LAK run on nickel palladium silicide (NiPdSi2) in P2_1/m finished: density of states within about 0.2 eV of the Fermi energy = 0.329 states/eV per atom
PBEsol+D3 run on Rb4HCl3 in P4/mmm finished: wavenumber of the lowest-lying optical phonon at the Brillouin zone centre (negative if imaginary) = 25.26 cm⁻¹
PBE run on Heusler Zn2CuAu, ε_[111] = +2%, uniaxial (remark: doubtful) finished: mean transverse normal strain = -0.700 %
optB88-vdW run on ruthenium palladium germanide (RuPdGe2) in Pmc2_1 finished: ΔEf = -0.3 eV/atom
rigid-ion Morse (force field) run on magnesium zinc oxide (MgZnO2) in Cm, ε_[010] = -2.4%, uniaxial finished: cell volume per atom = 12 Å^3/atom
SevenNet-0 (machine-learned potential) run on lanthanum yttrium nickel oxide (LaYNi2O6) in P4/mmm finished: wavenumber of the lowest-lying optical phonon at the Brillouin zone centre (negative if imaginary) = -132.5 cm⁻¹
PBE run on BaMgF4 in R-3m finished: calculated minimum direct band gap = 5.546 eV [observed: BaMgF4 (Cmc21): optical gap = 9.5 eV (absorption onset from transmission and excitation spectra)]
HSE06@PBE run on high-temperature tetragonal niobium oxyphosphate, (001) in-plane biaxial strain of -1% finished: calculated electronic band gap = 5.4 eV
LDA run on rock salt silver fluoride in Fm-3m, (110) in-plane biaxial strain of +1% finished: mean Fermi speed = 2.280 10⁵ m/s, strain-induced change in total energy = -0.338 meV/atom, average in-plane stress (tensile positive) = -0.277 GPa
MACE-MPA-0 (machine-learned potential) run on FeCo2PtNi4 intermetallic in P4mm finished: cell volume per atom = 12 Å^3/atom
PBEsol run on strontium hafnium zirconium oxide (Sr2HfZrO6) in I4/m finished: wavenumber of the lowest-lying optical phonon at the Brillouin zone centre (negative if imaginary) = -79.44 cm⁻¹
PBEsol run on CrW2S6O3 in Cmmm finished: ΔEf = -0.7 eV/atom